ordered CdS0.25Se0.25Te0.5 (P3m1); DFT (r2SCAN); reciprocal of the direction-averaged inverse hole effective mass 0.258 m_e
Pt1 S2 Se2 Ti1 (P2/m); rev-vdW-DF2 (remark: doubtful: the gap is so narrow that the bands may be inverted); reciprocal of the direction-averaged inverse hole effective mass 0.396 m_e
ordered Si0.5Ge0.5 (P2_1/m), -1% biaxial strain in the (001) plane; GFN1-xTB (tight binding) (remark: doubtful: the gap is so narrow that the bands may be inverted); reciprocal of the direction-averaged inverse hole effective mass 0.190 m_e
Mg1 Na2 Se2 (Ibam); DFT-PBEsol (remark: doubtful); reciprocal of the direction-averaged inverse hole effective mass 0.562 m_e
S1 Se1 W1, isolated sheet, -2% biaxial strain in its plane; DFT (r2SCAN); reciprocal of the direction-averaged inverse hole effective mass 0.466 m_e; total energy per atom referenced to zero strain 13.91 meV atom⁻¹; mean in-plane 2D stress (positive = tensile) -3.739 N/m
Al4Te2SeS (P3m1); PBEsol+D3; reciprocal of the direction-averaged inverse hole effective mass 0.337 m_e
fluorite titanium(IV) oxide; DFT-PBE; reciprocal of the direction-averaged inverse hole effective mass 0.573 m_e; vs experimental value: TiO2 (anatase, I41/amd): hole mass = 0.8 m_e (298 K)
Hg2 S3 Zn1 (C2); DFT-PBE; reciprocal of the direction-averaged inverse hole effective mass 0.817 m_e
cubic LaAlO3 (Pm-3m), -1.5% uniaxial strain along [110]; PBE+D3 (remark: doubtful); reciprocal of the direction-averaged inverse hole effective mass 0.910 m_e
yttrium orthoniobate (P4/nbm); DFT-PBE (remark: doubtful); reciprocal of the direction-averaged inverse hole effective mass 2.392 m_e
ordered AlAs0.25Sb0.75 (I-42m), -2.4% biaxial strain in the (001) plane; DFT-PBEsol; reciprocal of the direction-averaged inverse hole effective mass 0.189 m_e; total energy per atom referenced to zero strain 9.032 meV atom⁻¹; direction-averaged in-plane stress σ_ip (positive for tension) -2.217 GPa
Al1 B1 N4 Sc2 (Cm), on the lattice of Ga2AlBN4; DFT-PBE (remark: doubtful); reciprocal of the direction-averaged inverse hole effective mass 2.090 m_e
h-boron nitride, +2% biaxial strain in the (0001) plane, other dimensions held; rev-vdW-DF2 (remark: doubtful); reciprocal of the direction-averaged inverse hole effective mass 0.969 m_e
ordered Sc0.25Al0.75N (Pm); DFT (LDA); reciprocal of the direction-averaged inverse hole effective mass 2.961 m_e
ordered Ga0.2Al0.8P (Imm2), +1% uniaxial strain along [010], other dimensions held; DFT (LDA); reciprocal of the direction-averaged inverse hole effective mass 0.305 m_e
Al5PAs2Sb2 (Cm), +2.4% uniaxial strain along [001]; DFT-PBE (remark: doubtful); reciprocal of the direction-averaged inverse hole effective mass 0.339 m_e
La1 Lu1 O7 Si2 (C2); vdW-DF-cx (remark: doubtful); reciprocal of the direction-averaged inverse hole effective mass 1.918 m_e
Cu1 O1 Rb1 (I4/mmm); mBJ (remark: doubtful); reciprocal of the direction-averaged inverse hole effective mass 1.831 m_e
H-lanthanum orthoborate (P2_1/m), +2% uniaxial strain along [001]; DFT-PBE; reciprocal of the direction-averaged inverse hole effective mass 1.442 m_e; total energy per atom referenced to zero strain 1.046 meV atom⁻¹; stress along the uniaxial loading direction (positive for tension) 1.451 GPa
yttrium orthotantalate (I-4m2); DFT (LDA); reciprocal of the direction-averaged inverse hole effective mass 2.886 m_e; shear modulus (VRH average) 29.69 GPa; Young's modulus (Voigt–Reuss–Hill average) 84.47 GPa; second-order elastic constant C11 370.9 GPa; second-order elastic constant C12 99.05 GPa; vs experimental value: YTaO4 (P2/c): Young's modulus = 182 GPa (film, nanoindentation)
NaLiNb2O6 (R3); DFT-PBEsol; reciprocal of the direction-averaged inverse hole effective mass 2.610 m_e
Al3 As1 P2 (Imm2); r2SCAN+D3(BJ); reciprocal of the direction-averaged inverse hole effective mass 0.363 m_e
Bi1 Cu2 S4 Sb1 (P2_1/m), +2.4% uniaxial strain along [010]; DFT-PBE; reciprocal of the direction-averaged inverse hole effective mass 2.932 m_e; total energy per atom referenced to zero strain 2.408 meV atom⁻¹; stress along the uniaxial loading direction (positive for tension) 1.522 GPa
BaSrZr2O6 (Pmm2), +1.5% biaxial strain in the (001) plane; LAK (remark: doubtful); reciprocal of the direction-averaged inverse hole effective mass 1.336 m_e